trigonal ZnMgO₂ (P3m1, trigonal), (0001) in-plane biaxial strain of -1.5% by DFT-LDA => calculated E_g^dir 1.843 eV; vs lab value: ZnMgO2 (alloy, P63mc): band gap 4.5 eV (film)
orthorhombic Al₂YLaO₆ (Imm2, orthorhombic) by GW (G0W0 from PBE) => calculated E_g^dir 6.075 eV
trigonal Mg₄Se₃Te (P3m1, trigonal), ε = +1.6% along [11̄00], all other strain components zero by GW (G0W0 from PBEsol) => calculated E_g^dir 2.838 eV
monoclinic AlScCu₂O₄ (P2/m, monoclinic) by HSE03 => calculated E_g^dir 3.247 eV
tetragonal lead titanate (P4mm, tetragonal) by GW (G0W0 from LDA) => calculated E_g^dir 4.404 eV
MoWS₄, 2D sheet by HSE06@PBE => calculated E_g^dir 2.374 eV
anatase (titanium dioxide), +3% (001) biaxial strain, out-of-plane dimension fixed by LDA (VWN) => calculated E_g^dir 2.207 eV; vs lab value: unstrained TiO2 (anatase, I41/amd): smallest direct gap 3.5 eV
cadmium gallate spinel, (001) in-plane biaxial strain of -0.5% by DFT (PBEsol) => calculated E_g^dir 1.812 eV; vs lab value: unstrained CdGa2O4 (Fd-3m): band gap 3.5 eV (powder, diffuse reflectance)
antifluorite Li2S (Fm-3m) by revPBE+D3(BJ) => calculated E_g^dir 4.881 eV
AlB7N8 (Cm), at 2 GPa by GLLB-SC => calculated E_g^dir 4.186 eV
trigonal AlGa₂P₃ (P3m1, trigonal) by LDA+SOC => calculated E_g^dir 1.798 eV
monoclinic ZrSSe (C2/m, monoclinic), with the lattice vectors of SnSSe by DFT-LDA => calculated E_g^dir 0.454 eV
rhombohedral Al₂InScSe₆ (R3, rhombohedral) by GW (G0W0 from PBE) => calculated E_g^dir 2.118 eV
rhombohedral B₂PSb (R3m, rhombohedral), at 8 gigapascals by DFT-LDA => calculated E_g^dir 1.967 eV
PtSe2, sheet by DFT (PBE) => calculated E_g^dir 1.510 eV
trigonal Al₄InBN₆ (P3m1, trigonal) by HSE06@PBE => calculated E_g^dir 2.620 eV
orthorhombic Ti₂HfPb₃S₉ (Cmmm, orthorhombic) by DFT (PBE) (remark: doubtful: the gap is so narrow that the bands may be crossed or inverted) => calculated E_g^dir 0.355 eV
HfTiO4 (P21/c), +6.75% shear strain between [001] and [010] by DFT (PBE) => calculated E_g^dir 2.160 eV
rhombohedral Zr₃Si₃N₈ (R3̄m, rhombohedral), with the lattice vectors of Zr₃Ge₃N₈ by HSE06@PBE => calculated E_g^dir 2.842 eV
trigonal ZrSiO₄ (zirconium silicate) (P3̄m1, trigonal) by HSE06@PBE => calculated E_g^dir 5.540 eV
BaSrZr2O6 (Amm2) by r2SCAN meta-GGA => calculated E_g^dir 4.129 eV
hexagonal Li₃Bi (lithium bismuthide) (P6₃/mmc, hexagonal), uniaxial strain ε = -1.6% along [0001] by GW (G0W0 from PBE) => calculated E_g^dir 1.497 eV
monoclinic Nb₂TaSbO₁₀ (Pm, monoclinic) by TPSS => calculated E_g^dir 2.277 eV
tetragonal ZnLi₂OSe (P4/mmm, tetragonal) by PBE0 => calculated E_g^dir 2.098 eV